Computed values

formula, symmetry, system, lab value, theory, remark, result
MnV5B8, "C2, no. 5", -1% biaxial strain in the (100) plane, -, DFT (PBEsol), doubtful, total magnetic moment per atom 0.0 μB per atom
MnPd8, I4/mmm, spins alternating (101) planes, -, DFT (PBEsol), doubtful, energy relative to the FM-initialized state -25.20 meV per Mn atom
sulfurous anhydride, "Aea2, no. 41", at 6 GPa, -, DFT (r2SCAN), -, CBM effective mass 1.64 mₑ
HfTiPt9In, I4/mmm, at 2 GPa, -, optPBE-vdW, -, calculated band-gap energy 0.0 eV
LaNi2S4, I41/a, spins alternating (110) planes, -, DFT (PBEsol), "doubtful: the cells may differ in a second way, such as a distortion that only some of them made, so their differences needn't come from the stated change", energy with respect to the ferromagnetically initialized state -22.41 meV per Ni atom
La2PAs, P4/mmm, -, -, DFT (PBEsol), -, bulk elastic modulus 75 GPa
YGe, "F-43m, no. 216", -, -, DFT (r2SCAN), -, "near-Fermi-level density of states (DOS, window half-width ≈ 0.2 eV) 1.890 states/eV per atom; ⟨v_F⟩ 1.814 10⁵ m/s; ΔE (vs. Cmcm phase) 1034 meV per atom"
Co3Ni, "P-6m2, no. 187", at 8 GPa, -, optB86b-vdW+SOC, -, total magnetic moment per atom 1.3 μB per atom
calcium tetraborate, "Cmcm, no. 63", +2.4% biaxial strain in the (001) plane, -, DFT (r2SCAN), -, unit-cell edge length a 11.30 Å; unit-cell parameter b 7.087 Å; length of lattice vector c 5.141 Å; crystal density 3.150 g/cc; mean nearest-neighbour (NN) spacing 1.524 Å; shortest B–neighbor distance in the first coordination shell 1.403 Å
lonsdaleite germanium, -, +4.5% biaxial strain in the (11-20) plane, -, DFT (LDA), -, energy difference ΔE with respect to the unstrained lattice 42.74 meV per atom; mean in-plane normal stress in the tension-positive convention 6.287 GPa
HgSn4S2Te3, "I4/mmm, no. 139", -, -, PET-OMat-S (machine-learned potential), -, formation energy per atom -0.3 eV atom⁻¹
Cu2Se3, "R-3m, no. 166", -, -, HSE06+D3(BJ), -, cell volume per atom 17 Å3/atom
ordered Sn2.5Si0.5N4, "R-3m, no. 166", -, -, DFT (PBEsol), -, CBM effective mass 0.13 mₑ
AgAuGa8, "C222, no. 21", -, -, MS2, doubtful: it includes the strain energy of another functional's geometry, formation energy per atom -0.1 eV atom⁻¹
TaRh, "R-3m, no. 166", -, -, PET-MAD-S 1.6 (machine-learned potential), -, bulk elastic modulus 216 GPa
fcc elemental iron, -, -1% uniaxial strain along [110], unstrained Fe (Fm-3m): volume 11.58 Å³/atom (diffraction), MACE-MPA-0 (machine-learned potential), -, cell volume per atom 10 Å3/atom
Ag3CuRu2, "Amm2, no. 38", +1.5% biaxial strain in the (001) plane, -, DFT (r2SCAN), -, unit-cell edge length a 4.740 Å; unit-cell parameter b 2.761 Å; length of lattice vector c 14.46 Å; crystal density 10.35 g/cc; mean nearest-neighbour (NN) spacing 2.708 Å; shortest Ru–neighbor distance in the first coordination shell 2.653 Å
NbPt2SSe5, P3m1, -, -, mBEEF, -, calculated band-gap energy 0.0 eV
Be2Zn3S5, "R3m, no. 160", -, -, hybrid DFT (HSE06), -, cell volume per atom 18 Å3/atom
VPtGa, "Cmcm, no. 63", -4.5% uniaxial strain along [010], -, HSE12s, -, total magnetic moment per atom 0.0 μB per atom
Y2ScAlO6, "R-3, no. 148", -, -, DFT (r2SCAN), -, unit-cell edge length a 5.483 Å; length of lattice vector c 13.08 Å; crystal density 5.060 g/cc; mean nearest-neighbour (NN) spacing 1.986 Å
Ge7SiC4, P3m1, -, -, PET-MAD-S 1.6 (machine-learned potential), -, cell volume per atom 15 Å3/atom
CrFe5Tl2, "I4/mmm, no. 139", -, -, DFT (PBEsol), -, total magnetic moment per atom 1.4 μB per atom
La4Au3Zn, "Pmm2, no. 25", -, -, DFT (LDA), -, "near-Fermi-level density of states (DOS, window half-width ≈ 0.2 eV) 0.904 states/eV per atom"